## GaAl2CuLa (I4mm, tetragonal), biaxially strained by -1.5% in the (001) plane
HSE06 hybrid DFT results
density of states within about 0.2 eV of the Fermi level: 0.214 states/eV per atom
energy relative to the unstrained cell: 3.158 meV/atom
mean in-plane stress, positive in tension: -1.726 GPa

## Al7P2As3N2 (R3m, rhombohedral)
r²SCAN0 results
calculated band gap: 1.15 eV

## Hf2PbSrO6 (Imm2, orthorhombic), -1% [001] uniaxial strain
MACE-MPA-0 (machine-learned potential) results
volume: 14.0 Å³ per atom

## GaFe3Si2 (P6/mmm, hexagonal), biaxially strained by +0.8% in the (0001) plane
AM05 results
density of states within about 0.4 eV of the Fermi level: 0.560 states/eV per atom
largest spin moment on one atom: 1.544 μB

## RhCdF6 (R-3, rhombohedral)
PET-OMat-S (machine-learned potential) results
remark: without LO-TO splitting
highest zone-center phonon frequency: 568 cm⁻¹

## B2AsSb (P-4m2, tetragonal), under +3% shear between [100] and [001]
HSE06 hybrid DFT results
calculated smallest direct gap: 1.429 eV
energy relative to the unstrained cell: 5.730 meV/atom
shear stress: 3.905 GPa

## MgZr4Ag (P4/mmm)
r2SCAN meta-GGA results
calculated band gap: 0.00 eV

## GaZnSm2 (P4/mmm, tetragonal)
HSE06 hybrid DFT results
net magnetic moment: 2.76 μB per atom

## TaZr3N (Pm-3m, cubic)
DFT-LDA results
volume: 17.3 Å³ per atom

## SnInSe3 (P-31m, trigonal)
HSE12s results
calculated band gap: 0.73 eV

## InCu5 (P-62m, hexagonal)
r2SCAN meta-GGA results
remark: without LO-TO splitting
highest zone-center phonon frequency: 227 cm⁻¹

## A15 IrMo3
r2SCAN meta-GGA results
bulk modulus: 301 GPa

## Bi3YSe4F4 (P3m1, trigonal)
r²SCAN+D3(BJ) results
mean electron effective mass: 0.41 electron masses

## SbB3N4 (P-4m2, tetragonal)
r2SCAN meta-GGA results
volume: 8.2 Å³ per atom

## TlWOBr4 (C2/m, monoclinic)
r²SCAN+rVV10 results
volume: 25.9 Å³ per atom

## Sc3NiCu2 (P4/mmm)
DFT (PBEsol) results
elastic constant C33: 151.2 GPa
elastic constant C44: 51.38 GPa
Drude plasma energy (mean over directions): 5.152 eV
Drude plasma energy (in the basal plane): 5.456 eV
Drude plasma energy (along c): 4.482 eV
resistivity times mean free path, ρλ (mean over directions): 8.896 10⁻¹⁶ Ω m²

## HfMgSiO5 (Cc, monoclinic), P = 8 GPa
DFT (PBEsol) results
lowest optical phonon at the zone centre (negative if imaginary): 43.79 cm⁻¹
mean electronic relative permittivity: 3.481
long-wavelength refractive index (mean over directions): 1.866

## NiRh2MgC (P4/mmm, tetragonal)
PBEsol+SOC results
density of states within about 0.2 eV of the Fermi level: 0.279 states/eV per atom

## AlInSbBi (Pmm2, orthorhombic), biaxially strained by -0.8% in the (010) plane
vdW-DF2 results
remark: without LO-TO splitting
highest zone-center phonon frequency: 263 cm⁻¹

## Ir3TiSc2 (P2/m, monoclinic)
HSE06 hybrid DFT results
volume: 15.9 Å³ per atom

## Bi2OS2 (P4/nmm, tetragonal), biaxially strained by -3% in the (110) plane
r²SCAN+D3(BJ) results
remark: without LO-TO splitting
highest zone-center phonon frequency: 499 cm⁻¹

## WTi6O12 (R-3, rhombohedral)
HSE06 hybrid DFT results
largest spin moment on one atom: 0.668 μB

## ordered Ga0.5Al0.5P (P-4m2, tetragonal), -1.5% [100] uniaxial strain
GFN1-xTB (tight binding) results
energy relative to the unstrained cell: 1.597 meV/atom
uniaxial stress, positive in tension: -1.588 GPa

## Ni2Zn2Ge (P-3m1)
HSE06 hybrid DFT results
bulk modulus: 130 GPa

## Ga2In2BAs5 (I-4m2, tetragonal), +4.5% [110] uniaxial strain
HSE06 hybrid DFT results
calculated band gap: 0.35 eV

## HfGe (P21/m, monoclinic)
r2SCAN meta-GGA results
lattice constant a: 3.751 Å
lattice constant b: 3.857 Å
lattice constant c: 5.348 Å
density: 11.51 g/cm³
mean distance to the nearest neighbour: 2.660 Å
mean distance from Hf to its 7 nearest neighbours: 2.804 Å

## MgY3C (Pm-3m), +1% uniaxial strain along [110]
r²SCAN-L results
volume: 24.7 Å³ per atom

## TaAlCaO5 (C2/c, monoclinic)
r2SCAN meta-GGA results
lattice constant a: 6.720 Å
lattice constant b: 8.938 Å
lattice constant c: 7.368 Å
density: 5.406 g/cm³
mean distance to the nearest neighbour: 1.876 Å
β of the conventional cell: 114.4 °
experimental value: a = 6.676, b = 8.955, c = 7.349 Å (powder X-ray diffraction, on the paper's own axes)

## Zn4CdS3Te2 (P1)
DFT (PBEsol) results
remark: doubtful
static dielectric constant: 10.8

## Sr2BaS3 (Immm, orthorhombic)
HSEsol results
transverse speed of sound in a polycrystal: 2.843 km/s
elastic Debye temperature: 307.7 K

## InAu2Ag2La (Imm2, orthorhombic)
r2SCAN meta-GGA results
density: 11.29 g/cm³
mean distance to the nearest neighbour: 2.947 Å
lattice constant a: 5.582 Å
lattice constant b: 5.692 Å
lattice constant c: 7.993 Å
mean distance from Ag to its 6 nearest neighbours: 2.812 Å

## ordered PtAl0.25Ga0.75 (Im-3m, cubic)
HSE06 hybrid DFT results
calculated band gap: 0.00 eV